First-principles data

LuIn3 (Pm-3m) by PW91 -> volume per atom 24.6 Å³/atom [lab value: volume 23.59 Å³/atom (diffraction)]
w-BN (P63mc) by revTPSS -> theoretical electronic band gap 5.05 eV [lab value: BN (phase not stated): band gap 6.4 eV (300 K, indirect)]